Computed values

Formula, Symmetry, Case, Functional, Remark, Static ε_r, experiment
LaLiO2, P63/mmc, -, r2SCAN, -, 14.3, -
brownmillerite-type In2Sr2O5, -, +1.6% uniaxial deformation along [100], r2SCAN, -, 13.5, -
La4Se3O4, Amm2, -0.8% biaxial strain in the (010) plane, r2SCAN, "doubtful: the k-mesh, or the interpolation on it, may be too coarse", 28.7, -
MgGeO3 ilmenite, -, -2% uniaxial deformation along [0001], PBEsol, -, 10.7, "unstrained MgGeO3 (Pbca): static permittivity 6.8 (polycrystal, microwave dielectric measurement)"
Ba2NF, R-3m, +0.8% biaxial strain in the (0001) plane, r2SCAN, doubtful, 165.1, -
Al5PAs2Sb2, "Imm2, No. 44", -, PBEsol, doubtful, 12.4, -
K2NaSc3Se6, Cm, -, PBEsol, -, 16.7, -
moganite (SiO2), -, -, r2SCAN, -, 4.4, SiO2 (phase not stated): static permittivity 3.9
Sr2LiNa3O4, "Cm, No. 8", -, r2SCAN, -, 11.6, -
SrCa4CdTe6, C2/m, -, PBEsol, -, 18.4, -
GaYSi2O7, "C2, No. 5", -, PBEsol, -, 10.7, -
CaGe4O9, "C2, No. 5", -0.5% (010) biaxial strain, r2SCAN, -, 11.5, -